- Ga2GeO5 (space group Pbcm), temperature: 300: HSE06 BTE-predicted c-direction phonon thermal conductivity κ_ph at 300 K in HSE06 19.92 W/(m K)
- magnesium zinc oxide MgZn2O3 (space group P63mc), temperature: 300: HSE06 BTE-predicted c-direction phonon thermal conductivity κ_ph at 300 K in HSE06 28.70 W/(m K)
- B8 magnesium telluride, temperature: 300: HSE06 BTE-predicted c-direction phonon thermal conductivity κ_ph at 300 K in HSE06 3.28 W/(m K)
- 2H-molybdenum disulfide (space group P63/mmc), temperature: 300: HSE06+D3 BTE-predicted c-direction phonon thermal conductivity κ_ph at 300 K in HSE06 7.86 W/(m K) [experiment: thermal conductivity = 4.75 W/(m K) (along c, 295 K, time-domain thermoreflectance)]
- VRbTeO6 (space group Ima2), temperature: 300: HSE06 BTE-predicted c-direction phonon thermal conductivity κ_ph at 300 K in HSE06 1.49 W/(m K)
- Hf4Y2NaC2N5 (space group R-3m), temperature: 300: HSE06 BTE-predicted c-direction phonon thermal conductivity κ_ph at 300 K in HSE06 3.38 W/(m K)
- LuHO (lutetium oxyhydride) (space group F-43m), temperature: 300: HSE06 BTE-predicted c-direction phonon thermal conductivity κ_ph at 300 K in HSE06 31.35 W/(m K)
- Mo2Al2BiSmO12 (space group P21), temperature: 300: HSE06 BTE-predicted c-direction phonon thermal conductivity κ_ph at 300 K in HSE06 1.76 W/(m K)
- MgGeTeO6 (space group P42nm), temperature: 300: HSE06 BTE-predicted c-direction phonon thermal conductivity κ_ph at 300 K in HSE06 27.07 W/(m K)
- CuAu-I ordered In0.5Ga0.5As, temperature: 300: HSE06 BTE-predicted c-direction phonon thermal conductivity κ_ph at 300 K in HSE06 19.34 W/(m K) [experiment: In0.5Ga0.5As (alloy, F-43m): thermal conductivity = 0.05 W/(cm K) (polycrystal, lattice part, minimum of the alloy series)]
- platinum tin sulfide PtSnS (space group Pca21), temperature: 300: HSE06 BTE-predicted c-direction phonon thermal conductivity κ_ph at 300 K in HSE06 19.06 W/(m K)
- spinel MgGa2O4 (space group Fd-3m), temperature: 300: HSE06 BTE-predicted c-direction phonon thermal conductivity κ_ph at 300 K in HSE06 22.40 W/(m K) [experiment: thermal conductivity = 16.26 W/(m K) (spinel, single crystal, 298 K)]
- chalcopyrite magnesium germanium arsenide, temperature: 300: HSE06 BTE-predicted c-direction phonon thermal conductivity κ_ph at 300 K in HSE06 17.15 W/(m K)
- In2CuPS2 (space group I-4m2), temperature: 300: HSE06 BTE-predicted c-direction phonon thermal conductivity κ_ph at 300 K in HSE06 7.33 W/(m K)
- Ta2TeO8 (space group P21/c), temperature: 300: HSE06 BTE-predicted c-direction phonon thermal conductivity κ_ph at 300 K in HSE06 16.34 W/(m K)
- 4H-GaP (space group P63mc), temperature: 300: HSE06 BTE-predicted c-direction phonon thermal conductivity κ_ph at 300 K in HSE06 85.00 W/(m K) [experiment: GaP (F-43m): thermal conductivity = 100 W/(m K) (300 K)]
- scandium gallium oxide ScGaO3 (space group I-4m2), temperature: 300: HSE06 BTE-predicted c-direction phonon thermal conductivity κ_ph at 300 K in HSE06 15.22 W/(m K)
- MgGa2N2 (space group R-3m), temperature: 300: HSE06 BTE-predicted c-direction phonon thermal conductivity κ_ph at 300 K in HSE06 22.76 W/(m K)
- RuAl3 intermetallic (space group P42/mnm), temperature: 300: HSE06 BTE-predicted c-direction phonon thermal conductivity κ_ph at 300 K in HSE06 7.51 W/(m K), HSE06 gain in phonon thermal conductivity at 300 K on removing isotope scattering 1.2 %
- holmium niobium oxide HoNb3O6 (space group P6322), temperature: 300: HSE06 BTE-predicted c-direction phonon thermal conductivity κ_ph at 300 K in HSE06 10.90 W/(m K)
- BeNH (space group P4/nmm), temperature: 300: HSE06+D3 BTE-predicted c-direction phonon thermal conductivity κ_ph at 300 K in HSE06 11.18 W/(m K)
- Ta2BeSiO8 (space group I-4m2), temperature: 300: HSE06 BTE-predicted c-direction phonon thermal conductivity κ_ph at 300 K in HSE06 13.68 W/(m K)
- Be2CuBS4 (space group I-4), temperature: 300: HSE06 BTE-predicted c-direction phonon thermal conductivity κ_ph at 300 K in HSE06 21.27 W/(m K)
- VCuLi2Se2S2 (space group Cmm2), temperature: 300: HSE06 BTE-predicted c-direction phonon thermal conductivity κ_ph at 300 K in HSE06 8.15 W/(m K)
- bismuth magnesium vanadium oxide BiMgVO5 (space group P21/c), temperature: 300: HSE06 BTE-predicted c-direction phonon thermal conductivity κ_ph at 300 K in HSE06 2.73 W/(m K)
- scandium tantalum sulfide Sc3TaS7 (space group R-3), temperature: 300: HSE06 BTE-predicted c-direction phonon thermal conductivity κ_ph at 300 K in HSE06 1.73 W/(m K)
- cristobalite-type boron arsenate (space group I-4), temperature: 300: HSE06 BTE-predicted c-direction phonon thermal conductivity κ_ph at 300 K in HSE06 35.68 W/(m K)
- TiGeO4 (space group Cmmm), temperature: 300: HSE06 BTE-predicted c-direction phonon thermal conductivity κ_ph at 300 K in HSE06 27.27 W/(m K)
- ordered Mg0.5Zn0.5Al2S4 (space group F-43m), temperature: 300: HSE06 BTE-predicted c-direction phonon thermal conductivity κ_ph at 300 K in HSE06 10.07 W/(m K)
- SiP2 (silicon diphosphide) (space group Pnma), temperature: 300: HSE06 BTE-predicted c-direction phonon thermal conductivity κ_ph at 300 K in HSE06 22.46 W/(m K)
- Cs3In2As3 (space group C2/m), temperature: 300: HSE06 BTE-predicted c-direction phonon thermal conductivity κ_ph at 300 K in HSE06 0.18 W/(m K)
- Lu2O3 (lutetium oxide) (space group R-3c), temperature: 300: HSE06 BTE-predicted c-direction phonon thermal conductivity κ_ph at 300 K in HSE06 14.45 W/(m K) [experiment: Lu2O3 (Ia-3): thermal conductivity = 12.5 W/(m K) (295 K)]